formula; symmetry; system; theory; remark; result; experimental value
kesterite Cu2ZnGeS4; I-4, tetragonal; -; r2SCAN meta-GGA; -; "density 4.41 g/cm³; energy above competing phases -6 meV/atom; cohesive energy 3.69 eV/atom"; Cu2ZnGeS4 (orthorhombic wurtz-stannite, Pmn21): density = 4.35 g/cm³ (calculated from X-ray cell)
Nb5W2; I4/mmm, tetragonal; -; r2SCAN meta-GGA; -; bulk modulus 207 GPa; -
YAuTe2; P3m1, trigonal; -; r²SCAN+rVV10; -; computed least direct gap 0.71 eV; -
Al2HfO5; Cmcm, orthorhombic; -; r2SCAN meta-GGA; -; "shear modulus 85 GPa; Young's modulus 220 GPa"; -
Nb5Ga2Sb (110); I4/mcm, tetragonal; -; r2SCAN meta-GGA; -; surface energy 2.23 J/m2; -
ordered Mg0.75Zn0.25Te; P-43m, cubic; -; HSE06 hybrid DFT; -; "computed least direct gap 2.82 eV; computed band gap with spin-orbit coupling 2.52 eV"; -
wolframite-type MgMoO4; P2/c; -; HSE06 hybrid DFT; -; computed band gap 4.09 eV; MgMoO4 (C2/m): band gap = 4.97 eV (single crystal, optical absorption edge)
Ba3Ge2B6O16; P-1, triclinic; -; r2SCAN meta-GGA; -; "energy to give off O2 5.80 eV per molecule; mass that the first step gives off as O2 7.3 %"; -
WSb2O6; Fmm2, orthorhombic; -; r²SCAN+rVV10; -; energy of formation -1.86 eV/atom; -
CeRu2CP; Cmcm; -; r²SCAN+rVV10; -; "density 8.54 g/cm³; energy above competing phases -19 meV/atom; cohesive energy 6.53 eV/atom; states at Fermi level 0.43 per eV per atom"; -
KLaS4; P4/nbm, tetragonal; -; HSE06 hybrid DFT; -; "computed least direct gap 2.75 eV; computed band gap with spin-orbit coupling 2.28 eV"; -
Sc4Bi3Te; Cmmm, orthorhombic; -; r²SCAN+rVV10; -; volume 26.4 Å³/atom; -
Nd; P-3m1, trigonal; spin-unpolarized; r2SCAN meta-GGA; 4f levels left out; computed band gap 0.00 eV; Nd (dhcp, P63/mmc): band gap = 0 eV (a metal, no gap)
ordered Hf0.25Zr0.75O2; I-42m, tetragonal; neutral missing O atom, μ_O at the O-rich limit; r2SCAN meta-GGA; -; defect formation energy 6.21 eV; -
Ag2SiSe2S; Cmc21; (100) surface; r²SCAN+rVV10; -; ionization energy 5.74 eV; -
In2TeSe4; I4/m, tetragonal; Ru dopant on a Te site; the study of a defect in DD-RSH-CAM (with r²SCAN+rVV10's lattice and size correction); -; "defect's donor level by DD-RSH-CAM, below the conduction-band bottom 1.84 eV; defect's acceptor level by DD-RSH-CAM, above the valence-band top 1.82 eV; defect's deepest level by DD-RSH-CAM, from the nearer band edge 0.42 eV"; -
RhSi29N40; Pm; -; HSE06 hybrid DFT; -; computed band gap 1.72 eV; -
Bi2Ti4O11; C2/c; -; derived from a search for surface states (r²SCAN); -; share of the crystal's semilocal gap that the face keeps 96 %; -
HfTa5C6; C2/m, monoclinic; -; r2SCAN meta-GGA; -; "density 14.15 g/cm³; energy above competing phases -2 meV/atom; cohesive energy 8.42 eV/atom; states at Fermi level 0.29 per eV per atom"; -
Tl2Cu2SnTe4 (001); Ibam, orthorhombic; -; r²SCAN+rVV10; perhaps lowered by a distortion; surface energy 0.30 J/m2; -
CoNi6Al; P4/mmm, tetragonal; neutral missing Ni atom; r2SCAN meta-GGA; -; change of the net moment by a vacancy -0.82 μB; -
Sc2NH; P3m1, trigonal; -; r2SCAN meta-GGA; -; volume 12.1 Å³/atom; -
beta-FeSi2; -; -; DFT (PBEsol); -; net moment 0.00 μB/atom; -
LaCu4Ag; Cmmm, orthorhombic; -; r2SCAN meta-GGA; -; volume 16.6 Å³/atom; -